Relaxed structures from a DFT study of interstitial Au in ZrSiO4 (I41/amd)

They can include metastable forms and reference structures, such as a clean host or a free molecule. Learned potentials proposed many of the starting structures, and made any amorphous part.

A periodic cell (AuO64Si16Zr16, charge +3, net moment 2 μB), relaxed in HSE06 with forces of up to 0.15 eV/Å left:
97
Lattice="6.6226 -6.6226 5.988 6.6226 6.6226 5.988 -6.6226 -6.6226 5.988" pbc="T T T"
Au 1.653 0.134 1.503
O -1.223 -1.734 2.657
O 1.231 -1.632 2.671
Si -0.038 -1.646 3.761
Zr 3.414 1.697 3.805
O 3.318 -0.453 4.112
O 3.354 -2.885 4.188
O 0.041 -2.861 4.813
O -0.032 -0.399 4.787
Zr 0.038 -4.964 5.218
Si 3.31 -1.634 5.246
O 4.491 -4.972 5.642
O -2.045 -4.828 5.562
O 2.095 1.642 5.602
O 2.088 -4.978 5.668
O 4.528 1.663 5.666
O -4.522 -5.016 5.898
O 2.088 -1.64 6.31
O 4.527 -1.618 6.314
Si -3.102 -4.828 6.733
Zr 6.62 -1.631 6.742
Si 3.283 1.652 6.721
Zr 6.423 4.791 6.667
Si 3.293 -4.966 6.754
Zr 0 -1.656 6.755
O 6.497 -3.723 7.107
O 6.637 0.425 7.147
O 6.638 2.833 7.141
O -0.024 -6.18 7.151
O 6.257 -6.158 7.229
O -0.002 -3.745 7.164
O -2.95 -6.157 7.753
O 3.331 -6.18 7.83
O 3.309 -3.746 7.818
O 3.287 0.446 7.807
O 3.28 2.869 7.797
O -3.19 -3.724 7.874
Si 0.014 -4.966 8.228
Si 6.409 -4.828 8.248
Zr 3.306 -1.656 8.227
Si 6.633 1.62 8.23
Zr -3.115 -8.455 8.314
Zr 3.282 -8.272 8.259
O 7.828 -1.673 8.648
O -1.152 -8.318 8.674
O 1.242 -8.255 8.653
O 5.393 -1.672 8.668
O -1.22 -1.62 8.668
O 1.218 -1.639 8.672
O 7.829 -5.016 9.084
O -1.184 -4.971 9.34
O 1.219 -4.978 9.314
O 5.408 1.645 9.272
O 7.842 1.652 9.309
O 5.354 -4.827 9.42
Si 0.065 -8.283 9.749
Si 6.618 -1.666 9.734
Si -0.003 -1.634 9.736
Zr 3.347 1.661 9.659
Zr 3.269 -4.965 9.764
Zr 9.91 1.614 9.751
O 3.259 -9.515 10.162
O 3.325 -7.071 10.159
O 3.265 -2.861 10.168
O 9.889 -2.88 10.164
O 3.339 -0.399 10.194
O 9.909 -0.445 10.16
O 0.039 -9.503 10.805
O 0.021 -7.067 10.809
O -0.046 -2.886 10.794
O 6.671 -2.892 10.808
O 6.605 -0.448 10.811
O -0.012 -0.453 10.87
Zr -0.107 -11.547 11.178
Si 3.311 -8.289 11.236
Zr 0.021 -5.009 11.218
Si 9.865 -1.661 11.22
Si 3.345 -1.645 11.22
Zr 6.581 -4.962 11.313
O 2.087 -4.972 11.662
O 4.521 -4.978 11.698
O 2.101 -8.296 12.321
O 4.537 -8.294 12.302
O 4.53 -1.735 12.325
O 11.082 -1.697 12.295
O 2.076 -1.63 12.311
O 8.687 -1.631 12.317
Si 3.297 -5.003 12.74
Zr 6.647 -1.649 12.711
O 6.643 -6.178 13.163
O 6.65 -3.752 13.173
O 3.292 -6.198 13.824
O 3.291 -3.789 13.828
Zr 3.31 -8.253 14.225
Si 6.646 -4.97 14.247
O 5.402 -4.96 15.304
O 7.834 -4.981 15.367

A periodic cell (AuO64Si16Zr16, charge -5, net moment 2 μB), relaxed in HSE06:
97
Lattice="6.6226 -6.6226 5.988 6.6226 6.6226 5.988 -6.6226 -6.6226 5.988" pbc="T T T"
Au 1.656 0.34 1.496
O 1.218 -2.019 2.726
O -1.209 -1.645 2.676
Zr 3.258 1.674 3.616
Si 0.024 -1.707 3.743
O 3.282 -2.803 4.115
O 3.34 -0.401 4.151
O 0.063 -0.473 4.796
O -0.036 -2.887 4.876
Si 3.314 -1.626 5.215
Zr 0.129 -4.989 5.305
O 4.542 -4.571 5.366
O -2.001 -4.991 5.546
O -4.339 -4.605 5.494
O 2.275 -5.038 5.692
O 2.108 1.629 5.665
O 4.585 1.583 5.831
O 2.101 -1.693 6.306
O 4.522 -1.628 6.304
Si 3.682 -5.065 6.721
Zr -0.005 -1.694 6.743
Zr 6.631 -1.668 6.73
Si -3.146 -5.035 6.755
Si 3.294 1.617 6.761
Zr 6.6 4.946 6.764
O 0.179 -6.217 7.124
O 5.347 -5.763 7.054
O -0.129 -3.8 7.18
O 6.557 -3.652 7.229
O 6.708 0.398 7.196
O 6.653 2.832 7.154
O -3.246 -3.653 7.739
O 3.132 -6.217 7.844
O 3.441 -3.8 7.788
O 3.251 0.389 7.831
O 3.267 2.856 7.821
O -2.035 -5.763 7.914
Zr -3.288 -8.3 8.204
Zr 3.313 -8.259 8.23
Si -0.37 -5.065 8.247
Si 6.458 -5.035 8.212
Zr 3.316 -1.694 8.225
Si 6.656 1.635 8.243
O -1.163 -8.321 8.644
O 1.251 -8.307 8.679
O 1.21 -1.694 8.663
O 7.833 -1.654 8.678
O -1.21 -1.629 8.664
O 5.39 -1.601 8.663
O 1.037 -5.038 9.275
O 5.417 1.645 9.258
O 5.313 -4.99 9.422
O 7.849 1.654 9.353
O 7.65 -4.604 9.474
O -1.23 -4.569 9.602
Si 0.028 -8.282 9.739
Zr 3.182 -4.989 9.664
Si 6.605 -1.642 9.735
Zr 9.968 1.704 9.72
Si -0.003 -1.626 9.754
Zr 3.329 1.686 9.756
O 3.432 -9.414 10.088
O 3.347 -2.887 10.092
O 9.88 -2.845 10.13
O 3.285 -7.034 10.173
O 3.249 -0.473 10.172
O 9.975 -0.428 10.168
O 0.055 -9.468 10.826
O -0.041 -7.05 10.787
O -0.029 -0.399 10.817
O 6.65 -0.411 10.783
O 0.029 -2.803 10.853
O 6.502 -2.792 10.868
Si 3.329 -8.265 11.221
Zr -0.032 -4.918 11.235
Zr 6.605 -4.937 11.201
Si 3.287 -1.708 11.225
Si 9.906 -1.659 11.217
Zr 0.054 -11.571 11.351
O 2.085 -4.969 11.604
O 4.518 -4.977 11.699
O 2.094 -2.018 12.242
O 2.101 -8.275 12.278
O 4.544 -8.224 12.292
O 8.684 -1.685 12.277
O 11.097 -1.698 12.312
O 4.52 -1.645 12.292
Si 3.279 -4.988 12.714
Zr 6.621 -1.637 12.727
O 6.683 -6.234 13.125
O 6.669 -3.767 13.135
O 3.226 -6.225 13.76
O 3.28 -3.79 13.802
Zr 3.304 -8.291 14.224
Si 6.641 -5.005 14.194
O 5.348 -5.039 15.123
O 7.826 -4.993 15.291

A periodic cell (AuO64Si16Zr16, charge +4, net moment 1 μB), relaxed in DD-RSH-CAM:
97
Lattice="6.6226 -6.6226 5.988 6.6226 6.6226 5.988 -6.6226 -6.6226 5.988" pbc="T T T"
O -1.212 -1.729 2.658
O 1.235 -1.654 2.688
Si -0.041 -1.646 3.77
Zr 3.464 1.716 3.826
O 3.332 -0.461 4.115
O 3.369 -2.885 4.205
O 0.034 -2.854 4.82
O -0.017 -0.396 4.784
Zr 0.046 -4.969 5.221
Si 3.315 -1.631 5.256
O -2.039 -4.842 5.563
O 2.096 1.647 5.579
O 2.1 -4.973 5.677
O 4.496 -5.004 5.659
O 4.521 1.675 5.668
O -4.511 -4.955 5.887
O 2.098 -1.638 6.315
O 4.521 -1.612 6.325
Si -3.098 -4.789 6.71
Si 3.27 1.66 6.711
Zr 6.386 4.758 6.655
Si 3.297 -4.963 6.762
Zr 0 -1.675 6.76
Zr 6.617 -1.635 6.753
O 6.442 -3.76 7.083
O 6.638 0.424 7.149
O 6.649 2.818 7.141
O -0.021 -6.177 7.151
O 6.364 -6.23 7.242
O 0.008 -3.76 7.168
Au -4.949 -6.45 7.495
O -3.04 -6.175 7.717
O 3.347 -6.166 7.84
O 3.322 -3.753 7.835
O 3.277 0.462 7.795
O 3.273 2.869 7.787
O -3.141 -3.736 7.883
Si 0.03 -4.973 8.227
Si 6.384 -4.845 8.218
Zr 3.302 -1.65 8.23
Si 6.637 1.612 8.23
Zr 3.276 -8.259 8.269
Zr -3.091 -8.485 8.352
O 7.813 -1.704 8.646
O -1.141 -8.311 8.679
O 1.237 -8.255 8.654
O 5.394 -1.688 8.675
O -1.217 -1.634 8.665
O 1.206 -1.634 8.67
O 7.899 -5.093 8.868
O -1.171 -5.003 9.331
O 1.221 -4.983 9.318
O 5.419 1.648 9.267
O 7.833 1.64 9.317
O 5.403 -4.862 9.428
Zr 3.365 1.679 9.632
Si 6.614 -1.685 9.737
Si -0.009 -1.637 9.733
Si 0.071 -8.279 9.752
Zr 3.265 -4.953 9.769
Zr 9.897 1.599 9.768
O 3.271 -9.499 10.159
O 3.319 -7.066 10.164
O 9.889 -2.876 10.169
O 3.221 -2.83 10.212
O 9.898 -0.458 10.156
O 3.351 -0.379 10.181
O 0.035 -9.493 10.802
O 0.027 -7.078 10.818
O -0.039 -2.883 10.795
O 6.67 -2.91 10.807
O 6.603 -0.472 10.813
O -0.034 -0.459 10.857
Zr -0.119 -11.534 11.138
Si 3.312 -8.28 11.236
Zr 0.035 -5.025 11.22
Si 9.853 -1.66 11.221
Si 3.342 -1.594 11.227
Zr 6.543 -4.968 11.37
O 2.09 -4.979 11.664
O 4.497 -4.967 11.704
O 2.111 -8.306 12.324
O 4.53 -8.284 12.301
O 4.498 -1.726 12.342
O 11.066 -1.694 12.295
O 8.687 -1.632 12.319
O 2.052 -1.444 12.328
Zr 6.65 -1.641 12.705
Si 3.282 -5.002 12.75
O 6.626 -6.169 13.174
O 6.633 -3.76 13.181
O 3.291 -6.188 13.831
O 3.267 -3.791 13.83
Zr 3.31 -8.25 14.218
Si 6.638 -4.968 14.255
O 5.398 -4.948 15.304
O 7.821 -4.975 15.362

A periodic cell (AuO64Si16Zr16, charge +3), relaxed in DD-RSH-CAM:
97
Lattice="6.6226 -6.6226 5.988 6.6226 6.6226 5.988 -6.6226 -6.6226 5.988" pbc="T T T"
Au 1.683 0.216 1.575
O 1.199 -1.863 2.69
O -1.225 -1.741 2.67
Si -0.013 -1.716 3.758
Zr 3.452 1.719 3.808
O 3.305 -0.463 4.108
O 3.374 -2.887 4.21
O 0.01 -0.432 4.755
O -0.009 -2.879 4.871
Zr 0.046 -4.979 5.231
Si 3.311 -1.631 5.253
O -2.002 -4.839 5.584
O 2.092 1.647 5.587
O 2.118 -4.97 5.678
O 4.522 -4.993 5.664
O -4.436 -4.842 5.657
O 4.51 1.664 5.664
O 2.097 -1.644 6.316
O 4.519 -1.604 6.322
Si -3.149 -4.764 6.653
Zr 6.618 -1.638 6.74
Si 3.267 1.659 6.721
Zr 6.436 4.761 6.72
Si 3.319 -4.955 6.76
Zr -0.002 -1.688 6.757
O 6.485 -3.759 7.081
O 6.616 2.789 7.133
O -0.009 -6.184 7.16
O 0.023 -3.762 7.188
O 6.636 0.41 7.157
O 6.37 -6.225 7.279
O -3.039 -6.118 7.71
O 3.348 -6.157 7.84
O -3.201 -3.715 7.846
O 3.327 -3.743 7.836
O 3.271 0.461 7.801
O 3.269 2.872 7.791
Si 0.026 -4.98 8.234
Si 6.387 -4.839 8.223
Zr 3.299 -1.633 8.239
Si 6.629 1.6 8.241
Zr -3.163 -8.485 8.339
Zr 3.284 -8.257 8.265
O 1.221 -8.261 8.649
O 7.819 -1.699 8.647
O -1.172 -8.309 8.67
O 5.398 -1.7 8.673
O -1.214 -1.644 8.681
O 1.206 -1.631 8.676
O 7.881 -5.05 8.933
O -1.178 -4.985 9.333
O 1.215 -4.986 9.328
O 5.417 1.638 9.282
O 7.836 1.628 9.319
O 5.387 -4.846 9.421
Si 0.042 -8.276 9.737
Si 6.618 -1.695 9.736
Zr 3.337 1.701 9.681
Zr 3.259 -4.942 9.769
Si -0.002 -1.637 9.751
Zr 9.911 1.603 9.776
O 3.305 -9.452 10.135
O 3.309 -7.037 10.166
O 9.907 -2.876 10.172
O 3.209 -2.824 10.226
O 9.911 -0.459 10.165
O 3.357 -0.384 10.179
O 0.017 -9.489 10.791
O 0.01 -7.074 10.809
O -0.017 -2.877 10.819
O 6.672 -2.921 10.8
O 6.604 -0.487 10.817
O -0.014 -0.451 10.866
Zr -0.056 -11.54 11.127
Si 3.313 -8.254 11.232
Zr 0.023 -5.018 11.229
Si 9.879 -1.662 11.233
Si 3.331 -1.584 11.24
Zr 6.555 -4.996 11.338
O 2.086 -4.974 11.675
O 4.499 -4.979 11.697
O 2.104 -8.285 12.31
O 4.523 -8.262 12.308
O 4.496 -1.726 12.344
O 11.09 -1.69 12.307
O 8.696 -1.639 12.317
O 2.069 -1.411 12.363
Si 3.287 -5.008 12.749
Zr 6.641 -1.655 12.71
O 6.608 -6.181 13.15
O 6.614 -3.772 13.157
O 3.293 -6.193 13.831
O 3.286 -3.802 13.83
Zr 3.311 -8.25 14.221
Si 6.618 -4.978 14.229
O 5.401 -4.964 15.3
O 7.81 -4.976 15.315

A periodic cell (AuO64Si16Zr16, charge +2, net moment 1 μB), relaxed in DD-RSH-CAM with forces of up to 0.20 eV/Å left:
97
Lattice="6.6226 -6.6226 5.988 6.6226 6.6226 5.988 -6.6226 -6.6226 5.988" pbc="T T T"
Au 1.646 0.243 1.492
O 1.198 -1.755 2.66
O -1.224 -1.739 2.655
Si -0.024 -1.69 3.744
Zr 3.375 1.694 3.804
O 3.289 -0.464 4.096
O 3.34 -2.888 4.167
O 0.009 -2.877 4.83
O -0.024 -0.441 4.77
Zr 0.045 -4.976 5.217
Si 3.301 -1.645 5.222
O 4.5 -4.979 5.638
O -2.018 -4.843 5.569
O 2.1 1.635 5.628
O 2.103 -4.987 5.651
O -4.448 -4.91 5.704
O 4.507 1.637 5.656
O 2.091 -1.65 6.294
O 4.511 -1.628 6.293
Si 3.299 -4.978 6.737
Si -3.13 -4.819 6.682
Zr -0.005 -1.672 6.739
Zr 6.611 -1.643 6.73
Si 3.287 1.639 6.732
Zr 6.483 4.78 6.697
O -0.02 -6.183 7.148
O 6.533 -3.737 7.116
O 6.633 0.413 7.139
O 6.601 2.798 7.126
O -0.004 -3.76 7.168
O 6.286 -6.141 7.252
O -2.992 -6.141 7.709
O 3.313 -6.183 7.813
O 3.297 -3.76 7.792
O -3.238 -3.737 7.845
O 3.288 0.436 7.81
O 3.288 2.849 7.801
Zr 3.285 -8.283 8.244
Si -0.006 -4.977 8.224
Zr 3.301 -1.673 8.22
Si 6.621 1.602 8.223
Zr -3.191 -8.465 8.266
Si 6.425 -4.818 8.28
O 1.215 -8.279 8.644
O 7.821 -1.679 8.648
O -1.185 -8.32 8.651
O 5.402 -1.673 8.651
O -1.217 -1.628 8.666
O 1.204 -1.65 8.666
O -1.206 -4.979 9.323
O 1.189 -4.987 9.312
O 7.743 -4.908 9.257
O 5.414 1.621 9.274
O 7.833 1.642 9.291
O 5.311 -4.842 9.391
Si 0.025 -8.292 9.722
Zr 3.25 -4.975 9.742
Si 6.613 -1.667 9.726
Si -0.007 -1.645 9.738
Zr 9.913 1.608 9.747
Zr 3.333 1.65 9.68
O 3.287 -9.495 10.137
O 3.303 -7.08 10.15
O 3.284 -2.877 10.131
O 9.912 -2.88 10.163
O 9.915 -0.462 10.158
O 3.318 -0.442 10.191
O 0.005 -9.502 10.786
O 0.002 -7.086 10.791
O -0.046 -2.887 10.793
O 6.629 -2.872 10.812
O 6.612 -0.456 10.799
O 0.005 -0.465 10.864
Zr -0.083 -11.552 11.159
Si 3.303 -8.29 11.223
Zr 0.001 -5.014 11.206
Si 3.318 -1.691 11.217
Si 9.891 -1.669 11.226
Zr 6.585 -4.972 11.265
O 2.083 -4.981 11.657
O 4.503 -5.003 11.675
O 2.096 -8.301 12.302
O 4.514 -8.295 12.299
O 2.096 -1.757 12.3
O 4.517 -1.739 12.308
O 8.701 -1.656 12.305
O 11.102 -1.697 12.297
Si 3.295 -5.021 12.725
Zr 6.633 -1.66 12.702
O 6.628 -6.186 13.139
O 6.628 -3.774 13.148
O 3.283 -6.209 13.81
O 3.316 -3.826 13.823
Zr 3.304 -8.266 14.223
Si 6.629 -4.984 14.219
O 5.409 -4.985 15.293
O 7.816 -4.987 15.323

A periodic cell (AuO64Si16Zr16, charge +1), relaxed in DD-RSH-CAM with forces of up to 0.20 eV/Å left:
97
Lattice="6.6226 -6.6226 5.988 6.6226 6.6226 5.988 -6.6226 -6.6226 5.988" pbc="T T T"
Au 1.646 0.193 1.496
O 1.195 -1.884 2.678
O -1.215 -1.723 2.651
Si -0.016 -1.713 3.743
Zr 3.335 1.683 3.781
O 3.278 -0.468 4.099
O 3.348 -2.889 4.171
O -0.003 -0.454 4.76
O -0.021 -2.884 4.85
Zr 0.032 -4.975 5.226
Si 3.301 -1.648 5.223
O 2.105 -4.985 5.649
O 4.506 -4.969 5.634
O -2.023 -4.857 5.589
O -4.423 -4.803 5.589
O 2.099 1.632 5.648
O 4.501 1.625 5.649
O 2.091 -1.656 6.296
O 4.512 -1.628 6.294
Si 3.308 -4.974 6.731
Si -3.188 -4.829 6.669
Zr -0.007 -1.666 6.734
Zr 6.613 -1.651 6.728
Si 3.293 1.634 6.736
Zr 6.519 4.789 6.706
O 6.571 -3.724 7.132
O 6.634 0.409 7.145
O 6.574 2.787 7.119
O -0.013 -6.181 7.155
O 6.269 -6.112 7.244
O -0.004 -3.757 7.175
O -2.975 -6.114 7.718
O 3.306 -6.181 7.806
O 3.297 -3.757 7.786
O -3.277 -3.726 7.829
O 3.297 0.432 7.816
O 3.298 2.849 7.801
Zr 3.296 -8.28 8.238
Si -0.013 -4.974 8.23
Zr 3.303 -1.668 8.225
Si 6.621 1.603 8.227
Zr -3.225 -8.457 8.254
Si 6.481 -4.827 8.292
O 1.213 -8.283 8.646
O -1.193 -8.319 8.65
O 1.203 -1.656 8.665
O 5.404 -1.66 8.651
O 7.823 -1.67 8.659
O -1.218 -1.629 8.665
O -1.212 -4.969 9.326
O 1.188 -4.985 9.312
O 5.417 1.622 9.285
O 7.837 1.645 9.289
O 5.316 -4.856 9.372
O 7.717 -4.8 9.371
Si 0.016 -8.296 9.721
Zr 3.264 -4.973 9.733
Si 6.61 -1.656 9.731
Si -0.007 -1.648 9.737
Zr 9.925 1.612 9.747
Zr 3.324 1.663 9.703
O 3.322 -9.464 10.113
O 3.3 -7.065 10.149
O 3.313 -2.883 10.112
O 9.921 -2.883 10.163
O 3.297 -0.455 10.201
O 9.92 -0.464 10.16
O -0.004 -9.505 10.786
O -0.003 -7.087 10.789
O -0.054 -2.889 10.789
O 6.595 -2.841 10.836
O 6.615 -0.441 10.799
O 0.016 -0.469 10.861
Zr -0.042 -11.563 11.183
Si 3.307 -8.278 11.218
Zr -0.01 -5.01 11.203
Zr 6.592 -4.959 11.244
Si 3.31 -1.713 11.22
Si 9.901 -1.674 11.228
O 2.079 -4.979 11.659
O 4.498 -5.001 11.664
O 2.094 -8.293 12.291
O 4.512 -8.283 12.298
O 2.098 -1.882 12.283
O 4.51 -1.722 12.311
O 8.703 -1.66 12.302
O 11.11 -1.697 12.298
Si 3.295 -5.02 12.722
Zr 6.622 -1.658 12.707
O 6.619 -6.19 13.133
O 6.618 -3.774 13.149
O 3.282 -6.214 13.804
O 3.342 -3.836 13.831
Zr 3.302 -8.272 14.223
Si 6.623 -4.989 14.214
O 5.415 -4.997 15.302
O 7.817 -4.99 15.302

A periodic cell (AuO64Si16Zr16, net moment 1 μB), relaxed in DD-RSH-CAM with forces of up to 0.14 eV/Å left:
97
Lattice="6.6226 -6.6226 5.988 6.6226 6.6226 5.988 -6.6226 -6.6226 5.988" pbc="T T T"
Au 1.502 -0.032 1.776
O -1.191 -1.694 2.658
O 1.225 -2.153 2.801
Si 0 -1.753 3.762
Zr 3.36 1.696 3.765
O 3.29 -0.446 4.143
O 3.404 -2.878 4.19
O 0.048 -0.464 4.753
O -0.104 -2.886 4.908
Si 3.318 -1.641 5.236
Zr 0.006 -4.968 5.253
O -2.074 -4.889 5.61
O 4.474 -4.923 5.604
O 2.107 1.658 5.649
O 2.083 -4.963 5.671
O -4.488 -4.915 5.683
O 4.511 1.639 5.659
O 2.102 -1.676 6.303
O 4.523 -1.601 6.316
Si 3.306 -4.962 6.727
Si -3.23 -4.864 6.719
Zr -0.003 -1.657 6.743
Zr 6.631 -1.597 6.723
Si 3.301 1.65 6.741
Zr 6.549 4.785 6.703
O 6.201 -5.897 7.137
O 6.579 2.784 7.115
O -0.007 -6.168 7.168
O -0.003 -3.749 7.196
O 6.609 -3.591 7.166
O 6.64 0.431 7.164
O 3.312 -6.17 7.804
O -2.982 -6.039 7.816
O 3.324 -3.753 7.792
O -3.295 -3.68 7.808
O 3.299 0.447 7.821
O 3.31 2.862 7.81
Zr 3.32 -8.275 8.241
Si -0.001 -4.965 8.246
Zr 3.32 -1.657 8.231
Si 6.623 1.624 8.246
Zr -3.234 -8.429 8.252
Si 6.485 -4.74 8.265
O -1.166 -8.283 8.644
O 1.238 -8.267 8.653
O -1.204 -1.615 8.665
O 1.216 -1.647 8.665
O 5.412 -1.622 8.67
O 7.84 -1.62 8.682
O 1.213 -4.98 9.309
O 7.756 -4.753 9.322
O 5.407 1.642 9.295
O 7.828 1.635 9.317
O -1.185 -4.942 9.353
O 5.357 -4.832 9.387
Si 0.031 -8.278 9.721
Zr 3.288 -4.969 9.733
Si 0.006 -1.634 9.739
Si 6.621 -1.633 9.742
Zr 9.927 1.643 9.742
Zr 3.31 1.651 9.733
O 3.312 -9.477 10.148
O 3.331 -7.067 10.141
O 3.362 -2.885 10.096
O 9.94 -2.862 10.164
O 3.294 -0.463 10.193
O 9.934 -0.442 10.171
O 0.01 -9.483 10.785
O 0.01 -7.061 10.785
O -0.037 -2.89 10.769
O 6.615 -2.831 10.835
O 6.612 -0.429 10.82
O 0.019 -0.46 10.859
Zr -0.046 -11.553 11.214
Si 3.319 -8.268 11.226
Zr 0.006 -4.987 11.215
Zr 6.615 -4.953 11.237
Si 3.32 -1.723 11.217
Si 9.914 -1.654 11.233
O 2.101 -4.985 11.651
O 4.519 -5.001 11.668
O 2.112 -1.964 12.241
O 2.101 -8.251 12.287
O 4.52 -8.245 12.308
O 4.527 -1.687 12.302
O 11.116 -1.678 12.308
O 8.712 -1.649 12.305
Si 3.31 -5.012 12.725
Zr 6.623 -1.648 12.72
O 6.639 -6.178 13.13
O 6.628 -3.766 13.151
O 3.289 -6.206 13.805
O 3.353 -3.837 13.831
Zr 3.308 -8.254 14.228
Si 6.636 -4.98 14.22
O 5.427 -4.997 15.298
O 7.837 -4.978 15.303

A periodic cell (AuO64Si16Zr16, charge -1), relaxed in DD-RSH-CAM with forces of up to 0.14 eV/Å left:
97
Lattice="6.6226 -6.6226 5.988 6.6226 6.6226 5.988 -6.6226 -6.6226 5.988" pbc="T T T"
O -1.244 -1.668 2.668
O 1.173 -1.672 2.669
Si -0.038 -1.661 3.738
Zr 3.024 1.541 3.879
O 3.361 -2.869 4.173
O 3.186 -0.484 4.171
O -0.051 -2.87 4.791
O -0.029 -0.469 4.838
Zr -0.004 -4.973 5.234
Si 3.294 -1.677 5.253
O 4.487 -5.1 5.623
O -4.568 -5.04 5.648
O 2.149 -4.899 5.619
O -2.142 -5.036 5.718
O 4.424 1.577 5.685
O 2.002 1.602 5.753
O 2.082 -1.75 6.318
O 4.494 -1.465 6.289
Zr -0.026 -1.666 6.718
Zr 6.595 4.946 6.742
Si -3.39 -5.018 6.752
Si 3.308 -4.831 6.834
Zr 6.537 -1.696 6.76
Si 3.256 1.599 6.802
O -0.004 -3.757 7.028
O 0.267 -6.178 7.106
O 6.539 -6.203 7.194
O 6.676 -3.793 7.174
O 6.586 0.424 7.201
O 6.556 2.845 7.194
O 4.106 -3.577 7.521
O -3.446 -6.213 7.841
O 3.413 -6.19 7.821
O -3.494 -3.758 7.779
O 3.28 2.831 7.844
O 3.25 0.395 7.869
O 2.092 -4.243 8.015
Si 0.632 -4.958 8.114
Zr -3.344 -8.31 8.233
Zr 3.293 -8.282 8.25
Zr 3.302 -1.815 8.203
Si 6.496 -4.983 8.251
Si 6.577 1.638 8.267
O 1.161 -1.66 8.639
O 1.181 -8.304 8.708
O -1.231 -8.224 8.652
O 7.782 -1.667 8.678
O -1.255 -1.64 8.706
O 5.385 -1.62 8.682
Au -1.4 -4.185 8.868
O 5.373 1.623 9.344
O 7.792 1.643 9.331
O 5.342 -5.013 9.385
O 7.689 -4.991 9.36
O 1.106 -5.487 9.6
Si -0.049 -8.289 9.762
Zr 3.204 -5.058 9.764
Si -0.004 -1.651 9.753
Si 6.579 -1.663 9.757
Zr 3.264 1.58 9.761
Zr 9.924 1.622 9.811
O 3.28 -9.54 10.185
O 3.319 -7.128 10.186
O 3.269 -2.942 10.153
O 9.813 -2.914 10.179
O 3.279 -0.512 10.174
O 9.862 -0.503 10.165
O -0.074 -9.527 10.809
O 0.054 -2.855 10.847
O 6.581 -2.875 10.83
O -0.008 -0.455 10.831
O 6.595 -0.467 10.837
O -0.136 -7.146 10.9
Zr -0.073 -11.613 11.244
Si 3.284 -1.719 11.23
Si 9.888 -1.7 11.247
Si 3.272 -8.337 11.258
Zr -0.062 -5.041 11.294
Zr 6.499 -4.973 11.268
O 2.053 -4.973 11.726
O 4.464 -5.002 11.71
O 2.045 -8.273 12.311
O 4.473 -8.325 12.346
O 2.087 -1.716 12.323
O 4.496 -1.693 12.311
O 8.703 -1.699 12.349
O 11.12 -1.722 12.29
Si 3.259 -4.984 12.784
Zr 6.611 -1.648 12.752
O 6.56 -6.186 13.156
O 6.57 -3.76 13.173
O 3.261 -6.203 13.841
O 3.287 -3.773 13.844
Zr 3.211 -8.269 14.239
Si 6.587 -4.981 14.236
O 5.38 -4.996 15.302
O 7.793 -4.989 15.303

A periodic cell (AuO64Si16Zr16, charge -2, net moment 1 μB), relaxed in DD-RSH-CAM with forces of up to 0.10 eV/Å left:
97
Lattice="6.6226 -6.6226 5.988 6.6226 6.6226 5.988 -6.6226 -6.6226 5.988" pbc="T T T"
O 1.165 -1.636 2.641
O -1.248 -1.678 2.69
Si -0.02 -1.683 3.749
Zr 3.114 1.679 3.683
O 3.312 -0.405 4.093
O 3.226 -2.812 4.21
O 0.023 -2.92 4.793
O 0.029 -0.512 4.849
Zr -0.007 -4.996 5.233
Si 3.29 -1.555 5.237
O 4.497 -5.012 5.513
O 2.135 -5.151 5.582
O -4.549 -4.978 5.614
O -2.155 -4.974 5.632
O 2.063 1.698 5.636
O 4.478 1.693 5.683
O 4.521 -1.627 6.302
O 2.143 -1.238 6.297
Si -3.366 -4.959 6.707
Zr 6.619 -1.684 6.708
Zr -0.019 -1.607 6.737
Si 3.265 1.731 6.717
Zr 6.568 5.008 6.74
Si 3.456 -4.977 6.771
O 6.466 -6.145 7.149
O 6.769 -3.731 7.087
O 6.579 0.463 7.148
O -0.113 -6.269 7.153
O -0.296 -3.896 7.177
O 6.573 2.893 7.162
Au 1.969 -3.479 7.632
O 3.234 -6.274 7.763
O -3.412 -6.174 7.764
O -3.381 -3.75 7.776
O 3.302 0.568 7.846
O 3.238 2.927 7.797
O 4.61 -4.315 7.861
Zr -3.358 -8.268 8.235
Zr 3.26 -8.255 8.23
Si 6.259 -4.891 8.204
Zr 3.395 -1.442 8.246
Si 6.577 1.672 8.219
Si -0.223 -5.103 8.261
O 1.161 -8.27 8.647
O 5.442 -1.624 8.629
O -1.264 -8.29 8.656
O -1.244 -1.637 8.665
O 7.839 -1.647 8.659
O 1.19 -1.468 8.738
O 7.654 -4.878 9.246
O -1.414 -5.045 9.324
O 7.781 1.646 9.292
O 5.376 1.669 9.306
O 0.98 -5.12 9.355
O 5.425 -5.34 9.602
Si -0.048 -8.274 9.716
Zr 3.38 -4.977 9.666
Si 6.632 -1.661 9.721
Si -0.05 -1.61 9.749
Zr 9.884 1.646 9.745
Zr 3.277 1.711 9.745
O 3.244 -7.062 10.146
O 9.892 -2.875 10.132
O 3.367 -2.835 10.108
O 9.932 -0.479 10.105
O 3.258 -9.471 10.158
O 3.337 -0.409 10.17
O -0.031 -9.492 10.769
O -0.07 -7.092 10.817
O -0.045 -2.852 10.783
O 6.556 -2.869 10.786
O 6.588 -0.453 10.785
O -0.073 -0.426 10.843
Zr -0.025 -11.569 11.223
Si 3.263 -8.255 11.224
Zr -0.072 -4.973 11.22
Zr 6.578 -5.015 11.244
Si 3.291 -1.657 11.211
Si 9.898 -1.663 11.204
O 2.038 -4.928 11.643
O 4.476 -4.891 11.727
O 4.447 -8.285 12.301
O 2.051 -8.241 12.284
O 2.056 -1.653 12.256
O 4.473 -1.661 12.312
O 8.673 -1.675 12.255
O 11.099 -1.671 12.289
Si 3.23 -4.929 12.73
Zr 6.585 -1.686 12.702
O 6.606 -6.111 13.136
O 6.616 -3.712 13.165
O 3.243 -6.156 13.793
O 3.212 -3.73 13.825
Zr 3.299 -8.265 14.198
Si 6.597 -4.931 14.219
O 7.803 -4.951 15.296
O 5.379 -4.938 15.261
